First-principles data

Pb3S2Se in P-3m1
functional: GGA-PBE
volume per atom: 28.0 A^3/atom

BaSrZr2O6 in #38, -1% biaxial strain in the (001) plane
functional: DFT-LDA
volume per atom: 13.9 A^3/atom

CuAgIn5Sn in P4mm, at 1.5 GPa
functional: GGA-PBEsol
volume per atom: 21.6 A^3/atom

PdCuNiSn in #31
functional: GGA-PBE
volume per atom: 14.7 A^3/atom

CuInGaO4 in #74
functional: GGA-PBE
volume per atom: 12.0 A^3/atom

Sr2CrAs2O9 in P21/m
functional: PBE+U
volume per atom: 14.4 A^3/atom

PbCl2 in #186
functional: rev-vdW-DF2
volume per atom: 30.3 A^3/atom
experimental value: PbCl2 (Pnma): volume 25.91 Å³/atom (diffraction)

BaSrRuO4 in #107
functional: GGA-PBEsol
volume per atom: 14.1 A^3/atom

VTaO4 in #119
functional: LAK
volume per atom: 12.5 A^3/atom

wurtzite ZnS, -0.5% biaxial strain in the (0001) plane
functional: Stillinger-Weber (force field)
volume per atom: 19.7 A^3/atom
experimental value: unstrained ZnS (P63mc): volume 19.81 Å³/atom (diffraction)

Ru4AsP in #99
functional: r2SCAN meta-GGA
volume per atom: 14.2 A^3/atom

molybdomenite (PbSeO3)
functional: DFT-LDA
volume per atom: 15.0 A^3/atom
experimental value: volume 16.00 Å³/atom (diffraction)

Tl3Pb in #194
functional: DFT-LDA
volume per atom: 27.5 A^3/atom

Ti2GeSi in #123
functional: DFT-LDA
volume per atom: 14.3 A^3/atom

pyrite-type PdS2
functional: DFT-LDA
volume per atom: 16.3 A^3/atom
experimental value: PdS2 (Pbca): volume 18.99 Å³/atom (diffraction)

Al3ScN4 in P-43m
functional: GGA-PBE
volume per atom: 11.6 A^3/atom

A15-type V3Ge, -3% biaxial strain in the (001) plane
functional: DFT-LDA
volume per atom: 12.3 A^3/atom
experimental value: unstrained V3Ge (Pm-3n): volume 13.55 Å³/atom (diffraction)

cubic perovskite PbTiO3, started as Pm-3m
functional: GGA-PBEsol
volume per atom: 12.0 A^3/atom
experimental value: PbTiO3 (P4mm): volume 12.62 Å³/atom (298 K, diffraction)

PdCoGeSi in Pmn21
functional: GGA-PBE
volume per atom: 14.1 A^3/atom

Mg5Co9P7 in #174
functional: GGA-PBE
remark: doubtful: the cell isn't fully relaxed
volume per atom: 12.7 A^3/atom

AgAl3 in #12, +1.6% biaxial strain in the (001) plane
functional: GGA-PBEsol
volume per atom: 16.6 A^3/atom

TiSnS4 in P-6m2
functional: r²SCAN+D3(BJ)
volume per atom: 21.0 A^3/atom

BiGaO3 in #148
functional: SevenNet-0+D3(BJ) (machine-learned potential)
remark: doubtful: it relaxed to a cell whose proportions differ from the given one's by over 8%
volume per atom: 13.4 A^3/atom

B2NSb in P-4m2
functional: WC
volume per atom: 11.8 A^3/atom